DFT results

Cu3La4Rh (#25) by HSE06 → θ_D from the mean sound velocity 162.1 K
Al2HfNi2Pd2Ti (#31) by r2SCAN → atomic volume 14 Å³ per atom
BaGa2Ir (#194) by PBEsol → atomic volume 23 Å³ per atom
cadmium telluride (#181) by Stillinger-Weber (force field) → single-crystal elastic constant C44 5.79 GPa, ν (Hill average) 0.410, polycrystalline longitudinal sound velocity 3.013 km s⁻¹, polycrystalline shear wave velocity 1.175 km s⁻¹, θ_D from the mean sound velocity 124.8 K [experiment: CdTe (F-43m): Debye temperature = 160 K (calorimetric, limit T to 0 K); CdTe (zincblende, F-43m): Poisson's ratio = 0.41, longitudinal speed of sound = 3.4 km/s (300 K), transverse speed of sound = 1.7 km/s (300 K)]
CoMnSi (#107), on the lattice of MnCoGe by PBEsol+SOC → electronic density of states near the Fermi level (within about 0.2 eV) 0.754 states/eV per atom, largest atomic spin magnetic moment 2.124 μB, magnitude of the largest atomic orbital magnetic moment 0.023 μB [experiment: unstrained CoMnSi (Pnma): ordered moment = 2.6 μB (for Mn, at 4.2 K, by neutron diffraction)]
CuO7Y4 (#12) by MACE-MPA-0 (machine-learned potential) → lowest ω_opt(Γ) (< 0 if imaginary) 99.12 1/cm
Mn3Pd (P-4m2) by MACE-MPA-0 (machine-learned potential) (remark: doubtful) → atomic volume 14 Å³ per atom
Ir2W (#12) by LDA → electronic density of states near the Fermi level (within about 0.2 eV) 0.798 states/eV per atom
GaNOZn (#29) by HSE06 (remark: doubtful) → reflectance at 589 nm 13.31 %, extinction coefficient k at 589 nm 0.000
C6H8N10O10 (P-1), at 6 GPa by HSE06+D3 → computed minimum direct energy gap 3.247 eV
MoTa2Ti (#216) by r2SCAN → heat of formation 0.0 eV atom⁻¹
HfN3W2 (#11) by rev-vdW-DF2 → electronic density of states near the Fermi level (within about 0.4 eV) 0.290 states/eV per atom
NiAs-type PtSn by PET-MAD-S 1.6 (machine-learned potential) → atomic volume 20 Å³ per atom [experiment: volume = 19.78 Å³/atom (diffraction)]
GaLaO6W (#149) by GW (G0W0@r2SCAN) → computed minimum direct energy gap 4.612 eV
O6Si2SrZn (#148), on the lattice of SrZnC2O6 by LDA → m_e* 0.44 m0
Nb8Ni3Ru (#12) by PBEsol → θ_D from the mean sound velocity 317.5 K